How well do first-principles methods describe SnBr2 (Pnma)?

Cohesive energy
- calculated, r2SCAN+rVV10: 2.95 eV/atom
- expt.: 2.71 eV per atom (heats of formation)
- expt.: 193 kcal/mol, or 2.79 eV per atom (298 K)

Density
- calculated, r2SCAN+rVV10: 4.936 g/cm³
- calculated, vdW-DF-cx: 5.22 g/cm³
- calculated, rev-vdW-DF2: 5.04 g/cm³
- calculated, optB86b-vdW: 5.01 g/cm³
- expt.: 4.92 g/cm³
- expt.: 4.923 g/cm³

Band gap
- calculated, DD-r2SCANH: 3.60 eV
- calculated, HSE06: 3.14 eV
- calculated, r2SCAN+rVV10: 2.71 eV
- calculated, Hartree-Fock: 8.56 eV
- calculated, r²SCAN: 2.72 eV
- calculated, GLLB-SC: 3.90 eV
- calculated, GW (G0W0 from r2SCAN): 3.59 eV
- calculated, GW (G0W0 from LDA): 3.44 eV
- calculated, LDA: 2.25 eV
- calculated, PBE0@PBE: 4.14 eV
- calculated, HLE17: 3.26 eV
- calculated, MS1: 2.68 eV
- calculated, DD-RSH-CAM with spin-orbit coupling: 3.58 eV
- calculated, evGW@r2SCAN: 3.83 eV
- expt.: 3.4 eV
- expt.: 3.5 eV (single crystal, 300 K, optical absorption)

Formation energy
- calculated, optB86b-vdW: -0.797 eV/atom
- calculated, rev-vdW-DF2: -1.03 eV/atom
- calculated, r2SCAN+rVV10: -0.832 eV/atom
- calculated, vdW-DF-cx: -0.769 eV/atom
- expt.: -265.8 kJ/mol, or -0.9183 eV/atom (formation enthalpy, 298 K)
- expt.: -266.1 kJ/mol, or -0.9193 eV/atom (formation enthalpy, 298 K)